Computed values

HISS predicts that monoclinic Ti<sub>2</sub>Te<sub>3</sub> (100) (space group No. 12) (film 18.0 angstroms in thickness) has an IP of 4.80 eV. LDA gives an ultrathin sheet of rhombohedral ZrSe<sub>2</sub> (space group No. 166) (3 layers thick) an IP of 5.79 eV. In the lab, ZrSe2 (P-3m1) shows an ionisation energy of 6.12 eV (single crystal, (001) face, photoemission). r2SCAN+D3(BJ)-ATM predicts that monoclinic Ga<sub>4</sub>BNP<sub>4</sub> (010) (space group No. 8) (film 5.4 angstroms in thickness) has an IP of 5.59 eV. vdW-DF2 gives orthorhombic ordered Mg<sub>0.5</sub>Zn<sub>0.5</sub>O (100) (space group No. 51) (film 14.8 angstroms in thickness) an IP of 5.63 eV. LDA predicts that an ultrathin sheet of SnBiSbTe<sub>4</sub> has an IP of 5.20 eV. HSE06 gives orthorhombic ZrAsS (100) (space group No. 71) (film 3.6 angstroms in thickness) an IP of 4.10 eV. PBEsol+D3 gives an ultrathin sheet of monoclinic Bi<sub>2</sub>Sb<sub>4</sub>S<sub>4</sub>Te<sub>5</sub> (space group No. 8) (2 layers thick) an IP of 4.93 eV. sX-LDA gives an ultrathin sheet of AsP<sub>5</sub> (remark: doubtful) an IP of 5.49 eV. LDA predicts that monoclinic Sr<sub>2</sub>AlGeP (010) (space group No. 11) (film 12.7 angstroms in thickness) has an IP of 3.18 eV. HSE06 gives a (11-20) slab of ordered Mg<sub>0.25</sub>Cd<sub>0.5</sub>Hg<sub>0.25</sub>Te (approximately 9 Å thick) an IP of 5.76 eV. HISS predicts that Si-I (311) (9.8-Å-thick slab passivated with hydrogen) has an IP of 5.60 eV. r2SCAN predicts that trigonal K<sub>2</sub>Mg<sub>2</sub>Si<sub>2</sub>O<sub>7</sub> (10-10) (space group No. 162) (film 8.8 angstroms in thickness) has an IP of 4.35 eV. r2SCAN gives the (100) surface of Cs2MoOF5 (space group I4mm) (9.7 Å film) an IP of 4.85 eV. HSE06 gives a (101) slab of RbSrCl2Br (space group No. 127) (d_slab = 4.7 Å) an IP of 7.72 eV. SCAN+rVV10 gives a neutral Se vacancy defect (Vac<sub>Se</sub>) (next to 3 Bi) in a sheet of BiAsSe<sub>3</sub> (supercell of 45 atoms) (remark: doubtful) an IP of 5.57 eV. mTASK gives a sheet of In2Te5 (space group C2/m) (4 layers) an IP of 4.98 eV. PBEsol predicts that monoclinic La<sub>2</sub>CrO<sub>6</sub> (001) (space group No. 15) (film 12.0 angstroms in thickness) has an IP of 5.09 eV. r2SCAN predicts that rhombohedral BaOsF<sub>6</sub> (11-20) (space group No. 148) (film 11.2 angstroms in thickness) has an IP of 5.54 eV. r2SCAN predicts that the (11-20) surface of MgCd3ZnTe5 (space group R3m) (4.5 Å film) has an IP of 5.75 eV. r2SCAN predicts that hexagonal Ga<sub>2</sub>AlSb<sub>3</sub> (10-10) (space group No. 186) (film 11.2 angstroms in thickness) has an IP of 4.80 eV. PBEsol predicts that rhombohedral Mg<sub>2</sub>Pb<sub>2</sub>SnS<sub>5</sub> (11-20) (space group No. 166) (film 5.9 angstroms in thickness) has an IP of 4.30 eV. PBEsol predicts that the (100) surface of ScSeS (space group P21) (7.4 Å film) (remark: doubtful: the cells may differ in a second way, such as a distortion that only some of them made, so their differences needn't come from the stated change) has an IP of 4.57 eV. PBEsol predicts that orthorhombic BiAsS<sub>3</sub> (010) (space group No. 62) (film 3.8 angstroms in thickness) has an IP of 5.53 eV. PBEsol gives a (001) slab of LaBiO<sub>4</sub> (thickness: approx. 10 Å, indexing: ordered cell) an IP of 5.80 eV. HSE06+D3 predicts that a sheet of RhBr3 (space group C2/m) (1 layer) has an IP of 7.16 eV. r2SCAN predicts that the (010) surface of Lu2Si2O7 (space group P21/c) (5.3 Å film) has an IP of 6.68 eV. PBEsol predicts that monoclinic ordered Mg<sub>0.4</sub>Cd<sub>0.6</sub>Te (100) (space group No. 5) (film 20.4 angstroms in thickness) has an IP of 5.28 eV. r2SCAN predicts that trigonal Ba<sub>2</sub>H<sub>3</sub>I (11-20) (space group No. 164) (film 6.7 angstroms in thickness) has an IP of 3.98 eV. TASK gives the (100) surface of InAlO3 (space group Pnma) (5.2 Å film) an IP of 6.30 eV. r2SCAN gives an ultrathin sheet of monoclinic RhClI<sub>2</sub> (space group No. 12) (2 layers thick) an IP of 5.90 eV. HISS predicts that the (010) surface of RbAu2PSe4 (space group I222) (4.0 Å film) has an IP of 6.15 eV. MS2 gives the (100) surface of K2PtH4 (space group P42/mnm) (5.6 Å film) an IP of 4.65 eV.